At the DFT-PBEsol level, CmCdO<sub>2</sub> (space group P4/mmm) shows an average volume per atom of 15 A^3/atom.
At the r2SCAN+D3(BJ)-ATM level, Ga<sub>3</sub>N<sub>2</sub>P (space group P3m1) shows an average volume per atom of 14 A^3/atom.
At the DFT (LDA) level, cadmium chloride (space group R-3m) shows an average volume per atom of 23 A^3/atom. In the lab, it shows a volume of 24.94 Å³/atom (diffraction).
At the DFT (r2SCAN) level, ReB2-type ruthenium diboride shows an average volume per atom of 9 A^3/atom. Experiment gives RuB2 (Pmmn) a volume of 8.97 Å³/atom (diffraction).
At the DFT-PBEsol level, Nb11W (space group Immm) shows an average volume per atom of 17 A^3/atom.
According to rev-vdW-DF2, TaO<sub>2</sub>I (space group Cmcm) has an average volume per atom of 19 A^3/atom.
According to DFT-PBEsol, Ti<sub>2</sub>Au (space group I4/mmm) has an average volume per atom of 17 A^3/atom.
According to DFT-PBEsol, ScPtPdIn (space group F-43m) has an average volume per atom of 17 A^3/atom.
At the DFT (r2SCAN) level, La<sub>2</sub>Ni<sub>3</sub>MnSi<sub>4</sub> (space group P-4m2) shows an average volume per atom of 17 A^3/atom.
At the DFT (r2SCAN) level, YPdAuAg (space group I-4m2) shows an average volume per atom of 19 A^3/atom.
According to rVV10, Hf3TiS4Se4 (space group Pm) has an average volume per atom of 24 A^3/atom.
According to DFT (LDA), CoWP2 (space group P63/mmc) has an average volume per atom of 13 A^3/atom.
At the DFT (r2SCAN) level, rock salt gallium arsenide shows an average volume per atom of 19 A^3/atom. Measurements on GaAs (F-43m) find a volume of 22.59 Å³/atom (diffraction).
At the DFT-PBEsol level, Zr<sub>4</sub>C<sub>2</sub>AsSe (space group P-6m2) shows an average volume per atom of 16 A^3/atom.
At the r2SCAN+D3(BJ)-ATM level, Hf<sub>3</sub>ZrPt<sub>4</sub>Ga<sub>2</sub>Bi<sub>2</sub> (space group C2) shows an average volume per atom of 21 A^3/atom.
According to DFT-PBEsol, SrCaMgPSb (space group Cmc21) has an average volume per atom of 28 A^3/atom.